Calculations on CuLaOSe (space group P4/nmm) (biaxially strained by -1% in the (110) plane) with AM05 yield a volume of 17.5 Å3/atom. Experimentally, unstrained CuLaOSe (P4/nmm) has a volume of 18.19 Å³/atom (diffraction). Calculations on GaSe (space group C2/m) with optB88-vdW yield a volume of 26.2 Å3/atom. Experimentally, GaSe (P63/mmc) has a volume of 24.24 Å³/atom (diffraction). With PET-OMat-S (machine-learned potential), we obtain for ordered Ge₀.₅SiSn₀.₅C (space group Cm) (biaxially strained by -0.75% in the (100) plane) a volume of 15.2 Å3/atom. Calculations on SiO2 (space group I4/mmm) (-2% uniaxial strain along [100]) with r2SCAN yield a volume of 17.3 Å3/atom. When unstrained SiO2 (P3221) is measured, the volume is 13.03 Å³/atom (diffraction). With LDA, we obtain for ordered W₀.₅Mo₀.₅O₃ (space group P2₁/m) a volume of 11.9 Å3/atom. With PET-MAD-S 1.6 (machine-learned potential), we obtain for CGe₃Si₃Ta (space group Cm) a volume of 18.9 Å3/atom. With r2SCAN, we obtain for Au a volume of 17.6 Å3/atom. When it is measured, the volume is 16.88 Å³/atom (293 K, diffraction). With PET-OMAD-S (machine-learned potential), we obtain for In₅N₆Y (space group P2/m) a volume of 12.9 Å3/atom. Calculations on rhombohedral Bi₂Te₃ with r2SCAN+D3(BJ) yield a volume of 35.0 Å3/atom. Measurements on it find a volume of 33.95 Å³/atom (diffraction). Calculations on BAs (space group P63/mmc) with vdW-DF yield a volume of 20.7 Å3/atom. As measured, BAs (F-43m) has a volume of 13.63 Å³/atom (diffraction). With PET-MAD-S 1.6 (machine-learned potential), we obtain for C₇Ge₃Si₂ (space group Cm) (biaxially strained by -1.2% in the (100) plane) a volume of 10.7 Å3/atom. Calculations on ordered W₀.₅Mo₀.₅Se₀.₂₅Te₁.₇₅ (space group Pm) with rev-vdW-DF2 yield a volume of 24.8 Å3/atom. With PBEsol, we obtain for NbMo (space group Pm-3m) a volume of 16.3 Å3/atom. With PET-MAD-S 1.6 (machine-learned potential), we obtain for ordered Hf₀.₇₅Zr₀.₂₅O₂ (space group I-42m) ([001] axis strained uniaxially by -2%) a volume of 11.0 Å3/atom. With PBEsol, we obtain for 3C-AlN (biaxially strained by +1% in the (111) plane) a volume of 10.7 Å3/atom. As measured, unstrained AlN (P63mc) has a volume of 10.43 Å³/atom (diffraction). With PBE, we obtain for Ga₃Hf₃In₂ (space group P-6m2) a volume of 20.9 Å3/atom. Calculations on N₂SrZr (space group P4/nmm) (20 GPa) with SevenNet-l3i5 (machine-learned potential) yield a volume of 15.0 Å3/atom. Calculations on HfSi₄TaZr₂ (space group Pmmm) with PET-OMAD-S (machine-learned potential) yield a volume of 16.9 Å3/atom. With r2SCAN, we obtain for B₁₂Th (space group Fm-3m) (biaxially strained by +2.4% in the (111) plane) a volume of 8.8 Å3/atom. Calculations on C₂InLu₆Zn (space group P4/mmm) with PBEsol yield a volume of 20.8 Å3/atom. With PBEsol, we obtain for cubic SZn (6 GPa) a volume of 18.0 Å3/atom. In experiments on SZn (F-43m) at ambient pressure, the volume is 20.51 Å³/atom (diffraction). Calculations on ordered Ge₀.₂₅Si₀.₇₅ (space group P3m1) (biaxially strained by -2.4% in the (0001) plane) with PBE yield a volume of 20.3 Å3/atom. With PBEsol, we obtain for wurtzite Si₀.₅Ge₀.₅ a volume of 21.2 Å3/atom. With LDA, we obtain for CdSe₆Sn₅ (space group Cmm2) a volume of 25.8 Å3/atom. With PBE, we obtain for InN₈Sc₆Y (space group C2/m) (6 GPa) a volume of 11.8 Å3/atom. Calculations on ordered ScGa₀.₅Al₀.₅ (space group Cmmm) with MACE-MPA-0 (machine-learned potential) yield a volume of 19.2 Å3/atom. Calculations on purple plague (AuAl2) (space group Fm-3m) (at 20 GPa) with PBEsol yield a volume of 15.9 Å3/atom. In the lab, AuAl2 (Fm-3m) at ambient pressure shows a volume of 18.00 Å³/atom (diffraction). With PBE, we obtain for Pb2FeTaO6 (space group Pmm2) (-1% biaxial strain in the (010) plane) (remark: not the ground state) a volume of 13.2 Å3/atom. With PBEsol, we obtain for CMoSiW (space group P3m1) (biaxially strained by -2% in the (0001) plane) a volume of 12.0 Å3/atom. With PBE+D3(BJ), we obtain for ReTe₄W (space group P2₁/m) (6 GPa) a volume of 22.4 Å3/atom. With r2SCAN, we obtain for O₆SrTi₂Zr (space group P4/mmm) (12 GPa) a volume of 11.0 Å3/atom. Calculations on ordered InAs₀.₅P₀.₅ (space group P-4m2) with PET-OMAD-S (machine-learned potential) yield a volume of 26.8 Å3/atom.